DFT results

Experimentally, Sr2IrO4 (single-layer Ruddlesden-Popper, tetragonal, I41/acd) has an ordered moment of 0.29 μB (for Ir, neutron powder diffraction). We ran MS-B86bl on Sr2IrO4 (I4/mmm) and found that its near-Fermi-level density of states (DOS, window half-width ≈ 0.4 eV) is 0.386 states/eV per atom, its spin polarisation in the vicinity of the Fermi level is -15.12 % and its maximum site-projected spin moment is 0.428 μB.
We ran r2SCAN on a neutral Hf vacancy defect in ordered Hf0.5Zr0.5AsS (C2) (30-atom cell) and found that its near-Fermi-level density of states (DOS, window half-width ≈ 0.4 eV) is 0.258 states/eV per atom.
We ran HSE06 on a neutral Sc vacancy defect (10-fold site) in scandium indium sulfide (Sc4InS2) (Cmcm) (28-atom cell) and found that its near-Fermi-level density of states (DOS, window half-width ≈ 0.4 eV) is 0.505 states/eV per atom.
We ran HSE06 on a neutral As-on-Au antisite in strontium gold arsenide (SrAuAs) (P-6m2) (24-atom cell) and found that its near-Fermi-level density of states (DOS, window half-width ≈ 0.4 eV) is 0.130 states/eV per atom.
When a Co-on-Ni substitution (9-fold site) in a sheet of tantalum nickel telluride (TaNi2Te3) (1 in 12) is calculated with PBEsol, the near-Fermi-level density of states (DOS, window half-width ≈ 0.4 eV) is 0.639 states/eV per atom.
We ran TASK on Si substituting for Al (7-fold site) in Mg3Ag2Al7 (R-3m) (1 in 28) (remark: doubtful) and found that its near-Fermi-level density of states (DOS, window half-width ≈ 0.4 eV) is 0.277 states/eV per atom.
We ran r2SCAN on a Pb-on-Bi substitution in barium tin bismuth oxide (Ba2SnBiO6) (Fm-3m) (1 in 4) and found that its near-Fermi-level density of states (DOS, window half-width ≈ 0.4 eV) is 0.088 states/eV per atom.
We ran HSE06 on a neutral As-on-Cu antisite in Sr2PdCuAs2 (P-6m2) (24-atom cell) (remark: doubtful) and found that its near-Fermi-level density of states (DOS, window half-width ≈ 0.4 eV) is 0.134 states/eV per atom.
We ran r2SCAN+rVV10 on HfZrNb2S8 (C2/m) and found that its near-Fermi-level density of states (DOS, window half-width ≈ 0.4 eV) is 0.351 states/eV per atom.
Experimentally, Ba2NiOsO6 (Fm-3m) has an ordered moment of 2.13 μB (for Ni, 5 K, neutron powder diffraction in 45 kOe). When barium nickel osmium oxide (Ba2NiOsO6) (Fm-3m) is calculated with PBEsol, the near-Fermi-level density of states (DOS, window half-width ≈ 0.4 eV) is 0.510 states/eV per atom, the spin polarisation in the vicinity of the Fermi level is 35.32 % and the maximum site-projected spin moment is 1.599 μB.
We ran LDA on a P-on-S substitution (site 7 of 7) in ordered TaWS3.5Se0.5 (Cm) (1 in 21) and found that its near-Fermi-level density of states (DOS, window half-width ≈ 0.4 eV) is 0.354 states/eV per atom.
When an In-on-Ge substitution in scandium cobalt aluminum germanide (Sc2CoAl4Ge2) (I4/mmm) (1 in 8) is calculated with r2SCAN+rVV10, the near-Fermi-level density of states (DOS, window half-width ≈ 0.4 eV) is 0.287 states/eV per atom.
We ran HSEsol on a neutral O vacancy (next to 2 Ir) in Lu2Ir2O7 (Fd-3m) (44-atom cell) and found that its near-Fermi-level density of states (DOS, window half-width ≈ 0.4 eV) is 0.270 states/eV per atom.
We ran r2SCAN on a neutral C vacancy defect (site 1 of 3) in niobium titanium carbide (Nb2Ti3C5) (R-3m) (40-atom cell) and found that its near-Fermi-level density of states (DOS, window half-width ≈ 0.4 eV) is 0.287 states/eV per atom.
When neptunium palladium silicide (NpPd2Si2) (I4/mmm) is calculated with mBEEF (remark: not the ground state), the near-Fermi-level density of states (DOS, window half-width ≈ 0.4 eV) is 1.137 states/eV per atom, the spin polarisation in the vicinity of the Fermi level is 47.01 % and the maximum site-projected spin moment is 3.687 μB.
When a P-on-As substitution in Th3P4-type Pa3As4 (1 in 16) is calculated with r2SCAN, the near-Fermi-level density of states (DOS, window half-width ≈ 0.4 eV) is 1.652 states/eV per atom.
When tantalum digermanide (TaGe2) (P3212) is calculated with HSE12s, the near-Fermi-level density of states (DOS, window half-width ≈ 0.4 eV) is 0.271 states/eV per atom.
We ran PBEsol+SOC on a Cl-on-P substitution (next to 4 Hf and 2 Sc) in scandium hafnium phosphide (Sc3Hf5P8) (R-3m) (12.5% Cl) and found that its near-Fermi-level density of states (DOS, window half-width ≈ 0.4 eV) is 0.334 states/eV per atom.
We ran HSE06 on a Zr-on-Ga substitution in chromium gallium carbide MAX phase (P63/mmc) (25% Zr) and found that its near-Fermi-level density of states (DOS, window half-width ≈ 0.4 eV) is 0.389 states/eV per atom.
We ran LDA on an Au-on-Zn substitution in SnZnCu2Se3Te (Cm) (1 in 4) and found that its near-Fermi-level density of states (DOS, window half-width ≈ 0.4 eV) is 0.276 states/eV per atom.
We ran PBEsol on a K-on-vanadium substitution in tetragonal spinel V2ZnO4 (1 in 8) (remark: not the ground state) and found that its near-Fermi-level density of states (DOS, window half-width ≈ 0.4 eV) is 0.567 states/eV per atom, its spin polarisation in the vicinity of the Fermi level is 78.71 %, its net spin magnetization integrated over the cell is 11.9 μB and its maximum site-projected spin moment is 1.439 μB.
We ran r2SCAN+SOC on a Cd-on-Zn substitution (next to 4 Mg and 8 Pt) in ordered Mg0.25Zn0.75Pt (I4/mmm) (1 in 15) and found that its near-Fermi-level density of states (DOS, window half-width ≈ 0.4 eV) is 0.224 states/eV per atom.
We ran PBEsol on Nb6TaC2N5 (P-6m2) and found that its near-Fermi-level density of states (DOS, window half-width ≈ 0.4 eV) is 0.372 states/eV per atom, its Voigt–Reuss–Hill shear modulus is 198.4 GPa, its E_Hill is 494.2 GPa, its stiffness matrix element C11 is 564.9 GPa, its stiffness matrix element C12 is 223.0 GPa and its stiffness matrix element C13 is 135.1 GPa.
Experimentally, Ni0.5Pt0.5 (alloy, Fm-3m) has an ordered moment of 0.28 μB (for Ni, magnetic diffuse neutron scattering). When NiPt intermetallic (C2/m) is calculated with r2SCAN, the near-Fermi-level density of states (DOS, window half-width ≈ 0.4 eV) is 1.054 states/eV per atom, the spin polarisation in the vicinity of the Fermi level is -56.15 % and the maximum site-projected spin moment is 0.939 μB.